When Mg3H4O5 [No. 164] (-2% [1-100] uniaxial strain) is calculated with rev-vdW-DF2, the electron band mass is 0.44 m_e.

We ran PBE+D3(BJ) on WReS2Te2 [No. 187] and found that its density of states N(E) averaged over approximately E_F ± 0.2 eV is 0.334 states/eV per atom.

When rock-salt CrN [Fm-3m] (-3% uniaxial strain along [111], other dimensions held) is calculated with r²SCAN (remark: not the ground state), the average Fermi velocity is 2.514 10⁵ m/s, the spin polarisation of the electronic states near the Fermi level is 75.45 % and the maximum local spin moment is 2.807 μB. In the lab, unstrained CrN (Fm-3m) shows an ordered moment of 2.4 μB (for Cr, in the orthorhombic phase below the Néel point, by neutron diffraction).

We ran GGA-PBE on CoNi2Cu [No. 10] (-2.4% [010] uniaxial strain) and found that its magnetization M is 0.7 μ_B/atom.

We ran SevenNet-0 (machine-learned potential) on cubic CsTlCl3 [Fm-3m] (-1.5% uniaxial strain along [111]) and found that its elastic strain energy is 0.193 meV per atom and its longitudinal stress in uniaxial tension (+) or compression (−) is -0.114 GPa.

When HfWTe8 [No. 89] (-2.25% equibiaxial strain in (001), other strain components zero) is calculated with MACE-MPA-0 (machine-learned potential), the elastic strain energy is 10.30 meV per atom and the mean biaxial stress (tension positive) is -2.596 GPa.

When ordered Mg0.4Cd0.2Zn0.4S [No. 44] is calculated with r²SCAN, the cell volume per atom is 22 Å³ per atom.

When W3ZrSe4Te4 [No. 156] is calculated with HSE, the computed band gap is 0.0 eV.

When scheelite-type KTcO4 [No. 88] (pressurized to 9 GPa) is calculated with r²SCAN, the cell volume per atom is 14 Å³ per atom. When KTcO4 (I41/a) at ambient pressure is measured, the volume is 16.99 Å³/atom (diffraction).

When V2N [No. 141] is calculated with MACE-MPA-0 (machine-learned potential), the cell volume per atom is 11 Å³ per atom.

We ran DFT-LDA on chalcopyrite AgInSe2 (biaxially strained by +1% in the (001) plane) and found that its elastic strain energy is 0.744 meV per atom and its mean biaxial stress (tension positive) is 0.446 GPa.

When H2Cd2SiO5 [No. 44] is calculated with HSE06@PBE, the computed band gap is 3.9 eV.